DFT results

revPBE gives substitutional Ti on the Sc site (site 1 of 3) in AlInSc₃N₅ (space group Cm) (1 in 9) a calculated max. energy gap near EF of 1.016 eV and a calculated energy gap between occupied and unoccupied states of 0.000 eV.
HSE06@PBE predicts that a neutral Ga-on-In antisite in GaInS₃ (space group R32) (30-atom cell) has a calculated max. energy gap near EF of 0.916 eV. In experiments on undoped GaInS3 (P61), the band gap is 2.73 eV (imaging spectroscopic ellipsometry).
HSE06@PBE predicts that a neutral Li-on-Na antisite in Nb₂LiNaO₆ (space group R3) (40-atom cell) has a calculated max. energy gap near EF of 5.123 eV and a calculated energy gap between occupied and unoccupied states of 5.123 eV.
r2SCANh gives substitutional In on the Si site in willemite-II Si₃N₄ (space group I4̄3d) (16.7% In) a calculated max. energy gap near EF of 3.806 eV, a calculated energy gap between occupied and unoccupied states of 0.000 eV, a total spin magnetic moment of the cell of 1 μ_B and a largest local spin magnetic moment μ_spin of 0.133 μ_B. In the lab, undoped Si3N4 (amorphous) shows a band gap of 4.8 eV (photoelectron spectroscopy).
HSE06+D3(BJ)-ATM gives substitutional N on the O site (site 2 of 4) in SnZr₂SrBa₂O₉ (space group Cmmm) (1 in 18) a calculated max. energy gap near EF of 2.371 eV, a calculated energy gap between occupied and unoccupied states of 2.284 eV, a total spin magnetic moment of the cell of 1 μ_B and a largest local spin magnetic moment μ_spin of 0.657 μ_B.
r2SCAN predicts that Ge substituting for P (site 2 of 4) in B2Al3P4As (space group R3m) (1 in 16) (remark: doubtful: the moment doesn't fit the electron count, so bands are partly filled on this k-mesh) has a calculated max. energy gap near EF of 0.548 eV and a calculated energy gap between occupied and unoccupied states of 0.000 eV.
RPBE gives substitutional In on the Hg site in HgCd₂S₂Se (space group P3m1) (1 in 4) a calculated max. energy gap near EF of 0.291 eV and a calculated energy gap between occupied and unoccupied states of 0.000 eV.
HSE06@PBE predicts that W4SSe7 (space group Pm) has a calculated max. energy gap near EF of 1.398 eV and a calculated energy gap between occupied and unoccupied states of 1.398 eV.
WC predicts that a neutral Ca-on-Sr antisite (site 2 of 2) in Sr3Ca2O5 (space group C2/m) (30-atom cell) has a calculated max. energy gap near EF of 3.295 eV and a calculated energy gap between occupied and unoccupied states of 3.295 eV.
PBE gives a neutral S interstitial in TiZrS₄ (space group P2₁/m) (24-atom cell) a calculated max. energy gap near EF of 0.473 eV and a calculated energy gap between occupied and unoccupied states of 0.473 eV.
rSCAN gives AlGa₂Sb₃ (space group Pm) a calculated max. energy gap near EF of 0.712 eV and a calculated energy gap between occupied and unoccupied states of 0.712 eV.
HSE06@PBE predicts that a neutral Hg vacancy (2-fold site) in CdHgTe2 (space group P1) (24-atom cell) has a calculated max. energy gap near EF of 1.121 eV and a calculated energy gap between occupied and unoccupied states of 1.121 eV.